Compound; Space group; System; Functional; Remark; Result; observed
monoclinic BiSbTe2Cl2; #6; -; vdW-DF3-opt2; -; energy of formation -0.61 eV/atom; -
orthorhombic In2AlAs3; #20; -; PET-OMat-S (machine-learned potential); -; energy of formation -0.31 eV/atom; -
tetragonal HfTa2V3C6; #99; -; PET-MAD-S 1.6 (machine-learned potential); -; energy of formation -0.67 eV/atom; -
TiCrRu5Ir; Amm2; at 8 GPa; PET-OMat-S (machine-learned potential); without LO-TO splitting; top optical phonon 245 cm-1; -
A15 Nb3In; -; under 12 GPa; DFT-HSE06; -; volume 17.3 Å³/atom; Nb3In (Pm-3n) at ambient pressure: volume 18.64 Å³/atom (diffraction)
trigonal EuMn2Bi2; #164; -; SOGGA; not the ground state; volume 26.5 Å³/atom; -
hexagonal TaRuCo; #194; +3% axial strain in the [0001] direction; DFT-r2SCAN; -; volume 13.8 Å³/atom; -
Zr7NbPd2; Amm2; -; PET-MAD-S 1.6 (machine-learned potential); doubtful: the cell and its end members may not have kept one structure; energy of mixing from Nb4Pd and Zr4Pd in the Fmmm structure 1.779 meV/atom; -
trigonal InGa3Te2S2; #156; under 6 GPa; r²SCAN+D3(BJ); -; "lattice constant a 3.763 Å; lattice constant c 15.38 Å; density 5.665 g/cm³; mean distance to the nearest neighbour 2.457 Å; shortest distance from S to its first shell of neighbours 2.364 Å; longest distance from S to its first shell of neighbours 2.364 Å"; -
orthorhombic Cs2Au2ZnHgTe4; #21; -; DFT-r2SCAN; -; mean electron mass 0.34 m_e; -
tetragonal Ti2CuPd5; #139; biaxially strained by -3.6% in the (001) plane, cell otherwise fixed; TASK; -; "density of states within about 0.2 eV of the Fermi level 0.639 states/eV per atom; spin polarisation near the Fermi level 85.55 %; largest spin moment on one atom 0.498 μB"; -
triclinic AuBr3; #2; -; r²SCAN+D3(BJ); -; volume 30.8 Å³/atom; AuBr3 (P21/c): volume 30.66 Å³/atom (diffraction)
tetragonal Nb5MoSn2; #115; -; DFT-r2SCAN; -; density of states within about 0.2 eV of the Fermi level 1.067 states/eV per atom; -
trigonal LiRuF6; #149; -; SCAN; -; calculated band gap 1.95 eV; -
RhPt; I41/amd; -; vdW-DF; -; "density of states within about 0.2 eV of the Fermi level 1.974 states/eV per atom; mean Fermi velocity 3.237 10⁵ m/s"; -
orthorhombic Cu2GeTe3; #44; biaxially strained by +2% in the (010) plane, cell otherwise fixed; PET-MAD-S 1.6 (machine-learned potential); without LO-TO splitting; top optical phonon 207 cm-1; -